[r²SCAN+rVV10] Sn3TeS2 (space group Immm, No. 71): mean Bader atomic volume of tin = 23.4 Å^3, mean Bader atomic volume of tellurium = 35.2 Å^3, mean Bader atomic volume of sulfur = 27.2 Å^3
[r²SCAN+rVV10] CuPtCl4 (space group C2/c): average volume per atom = 23.1 Å³/atom
[r2SCAN] Ni2HfAl (space group P63/mmc) (remark: metallic, and in good metals electrons carry most of the heat): Pugh ratio (K/G) = 2.26, speed of longitudinal sound waves = 5.34 km s⁻¹, transverse wave speed c_T = 2.82 km s⁻¹, mean sound velocity v_m = 3.15 km s⁻¹, T_Debye = 387 K, minimum phonon thermal conductivity = 1.0 W m-1 K-1; vs measured: Ni2HfAl (Fm-3m): Debye temperature = 287 K (calorimetric, low-temperature specific heat)
[r2SCAN] YBS3O12 (space group C2/c, No. 15): energy spacing of the two uppermost valence bands = 0.00 eV
[r2SCAN] Pd2InAl (space group P2_1, No. 4): mean Bader atomic volume of palladium = 20.3 Å^3, mean Bader atomic volume of indium = 16.0 Å^3, mean Bader atomic volume of aluminum = 8.3 Å^3
[r2SCAN] Ba2SrIn (space group I-4): average volume per atom = 48.7 Å³/atom
[HSE06] C5H5O3N (space group P-1, No. 2): calculated lowest direct bandgap = 4.70 eV, calculated E_g (with SOC) = 4.56 eV
[r2SCAN] Yb4Ni6Al23 (space group C2/m, No. 12): mean Bader charge on ytterbium atoms = 1.25 e, mean Bader charge on nickel atoms = -3.79 e, mean Bader charge on aluminum atoms = 0.77 e